DFT results

When Cu3Zn [I4/mmm, No. 139] is calculated with DFT-r2SCAN, the mean atomic volume is 11.9 Å^3/atom. We ran DFT-PBEsol on rocksalt ZrN and found that its mean atomic volume is 11.8 Å^3/atom. Measurements on it find a volume of 11.99 Å³/atom (diffraction). When ScIn [P4/mmm] is calculated with DFT-r2SCAN, the mean atomic volume is 22.3 Å^3/atom. When YNi6Zn6 [Immm] is calculated with DFT-r2SCAN, the mean atomic volume is 13.1 Å^3/atom. When Li2HgGeSe2S2 [C2, No. 5] is calculated with DFT-r2SCAN, the mean atomic volume is 22.9 Å^3/atom. When CoTaTe2 [P2_1/c, No. 14] is calculated with r2SCAN+rVV10, the mean atomic volume is 22.8 Å^3/atom. As measured, it has a volume of 22.21 Å³/atom (298 K, diffraction). When GdBiO3 [Pnma] is calculated with DFT-r2SCAN, the mean atomic volume is 15.6 Å^3/atom. When FeB-type ZrSi is calculated with DFT-r2SCAN, the mean atomic volume is 17.7 Å^3/atom. As measured, it has a volume of 17.41 Å³/atom (diffraction). We ran DFT-r2SCAN on Th4PS3 [Pm-3m, No. 221] and found that its mean atomic volume is 23.9 Å^3/atom. When Bi2SiO5 [Cmc21] is calculated with r2SCAN+rVV10, the mean atomic volume is 13.7 Å^3/atom. When ZnMn2Ti3(PO4)6 [R3, No. 146] is calculated with DFT-HSE06, the mean atomic volume is 12.3 Å^3/atom. When SrInAl [Pnma, No. 62] is calculated with DFT-r2SCAN, the mean atomic volume is 27.4 Å^3/atom. When pyrochlore-type Sc2Si2O7 is calculated with DFT-HSE06, the mean atomic volume is 9.1 Å^3/atom. When Sc2Si2O7 (C2/m) is measured, the volume is 11.47 Å³/atom (diffraction). We ran DFT-r2SCAN on RhAg8 [I4/mmm, No. 139] and found that its mean atomic volume is 16.8 Å^3/atom. We ran DFT-r2SCAN on Bi2MgTiO6 [R3] and found that its mean atomic volume is 12.6 Å^3/atom. When rock-salt SnS [Fm-3m] is calculated with DFT-r2SCAN, the mean atomic volume is 24.5 Å^3/atom. In experiments on it, the volume is 24.39 Å³/atom (diffraction).